First-principles data

1. BiTaO₄ (bismuth tantalate) in P-1, Y_Ta defect (site 1 of 2), 1 in every 4 substituted: PBEsol calculated maximum gap around the Fermi energy 2.320 eV, calculated energy gap between occupied and unoccupied states 0.635 eV; vs observed: undoped BiTaO4 (P-1): band gap = 2.77 eV (powder, UV-visible diffuse reflectance)
2. AuAg₃ in C2/m, (010) slab, d_slab = 4.3 Å: HSE06 (remark: doubtful: it includes the strain energy of another functional's geometry) specific surface energy 0.9 J/m^2